monoclinic Li3ZnInS4 [No. 7] was studied in DFT (r2SCAN), where its ΔHf equals -1.19 eV atom⁻¹. In experiments on CsCl (Pm-3m), the formation enthalpy is -443.1 kJ/mol, or -2.296 eV/atom (298.15 K, evaluated thermochemical data). B1 cesium chloride was studied in r2SCAN+rVV10, where its ΔHf equals -2.30 eV atom⁻¹. monoclinic potassium chlorosulfate [No. 11] was studied in r2SCAN+rVV10, where its ΔHf equals -1.64 eV atom⁻¹. rhombohedral Ac2BiTe [No. 166] was studied in DFT (r2SCAN), where its ΔHf equals -1.56 eV atom⁻¹. Within DFT (r2SCAN), Sr3B2N4 [Pm-3m] is found to have a ΔHf of -1.28 eV atom⁻¹. Measurements on CaAl4O7 (C2/c) find a formation enthalpy of -4025.8 kJ/mol (298 K). Within DFT (r2SCAN), grossite (calcium dialuminate) is found to have a ΔHf of -3.32 eV atom⁻¹. monoclinic Cs2Zn2O3 [No. 12] was studied in DFT (r2SCAN), where its ΔHf equals -1.48 eV atom⁻¹. tetragonal Er2NiBi2 [No. 115] was studied in DFT (r2SCAN), where its ΔHf equals -0.84 eV atom⁻¹. double perovskite Cs2LiLuCl6 was studied in DFT (r2SCAN), where its ΔHf equals -2.44 eV atom⁻¹. In experiments on Li2HfO3 (monoclinic, C2/c), the formation enthalpy is -1774 kJ/mol (298 K). Within DFT (r2SCAN), monoclinic lithium hafnate [No. 12] is found to have a ΔHf of -2.97 eV atom⁻¹. Within DFT-PBEsol, tetragonal Nb5AuSb2 [No. 115] is found to have a ΔHf of -0.14 eV atom⁻¹. hexagonal thorium monotelluride [No. 187] was studied in r2SCAN+rVV10, where its ΔHf equals -1.25 eV atom⁻¹. monoclinic Na3HoCl6 [No. 14] was studied in r2SCAN+rVV10, where its ΔHf equals -2.37 eV atom⁻¹. Within DFT (r2SCAN), tetragonal SmIrSi3 [No. 107] is found to have a ΔHf of -0.86 eV atom⁻¹. Within DFT (r2SCAN), trigonal Sc2CF2 [No. 164] is found to have a ΔHf of -2.70 eV atom⁻¹. Experimentally, ZnSO4 (Pnma) has a formation enthalpy of -982.8 kJ/mol (orthorhombic, 298 K). Within DFT (r2SCAN), α-zinc sulfate is found to have a ΔHf of -1.57 eV atom⁻¹. Within DFT (r2SCAN), orthorhombic Na2Hg3S4 [No. 61] is found to have a ΔHf of -0.62 eV atom⁻¹. orthorhombic W2SCl2 [No. 63] was studied in r2SCAN+rVV10, where its ΔHf equals -0.77 eV atom⁻¹. Within r2SCAN+rVV10, Na3YCl6 [R-3] is found to have a ΔHf of -2.36 eV atom⁻¹. Within DFT (r2SCAN), trigonal V2Si2O9 [No. 164] is found to have a ΔHf of -2.68 eV atom⁻¹. monoclinic scandium oxyfluoride [No. 14] was studied in HSE06+D3, where its ΔHf equals -4.00 eV atom⁻¹. Hf4Zn2C3 [R-3m] was studied in DFT-PBEsol, where its ΔHf equals -0.71 eV atom⁻¹. trigonal Na3TbCl6 [No. 163] was studied in DFT (r2SCAN), where its ΔHf equals -2.31 eV atom⁻¹. Sc2O2IBr [C2/m] was studied in HSE06+D3, where its ΔHf equals -2.90 eV atom⁻¹. Within DFT (r2SCAN), cubic ZrMo3 [No. 223] is found to have a ΔHf of 0.26 eV atom⁻¹. Within r2SCAN+rVV10, trigonal Y3SbAs2 [No. 164] is found to have a ΔHf of -1.67 eV atom⁻¹. Within DFT (r2SCAN), ErCo4B4 [P42/nmc] is found to have a ΔHf of -0.45 eV atom⁻¹. Li2Zn [I4/mmm] was studied in DFT-PBE, where its ΔHf equals -0.12 eV atom⁻¹. Within r2SCAN+D4, orthorhombic LaTeBr [No. 59] is found to have a ΔHf of -2.00 eV atom⁻¹. Within DFT (r2SCAN), orthorhombic K7AgSc8Cl16F16 [No. 42] is found to have a ΔHf of -3.13 eV atom⁻¹. Li3Ba3Zn2P2 [R3m] was studied in DFT (r2SCAN), where its ΔHf equals -0.69 eV atom⁻¹. hexagonal Ho2RhSi3 [No. 194] was studied in DFT (r2SCAN), where its ΔHf equals -1.01 eV atom⁻¹.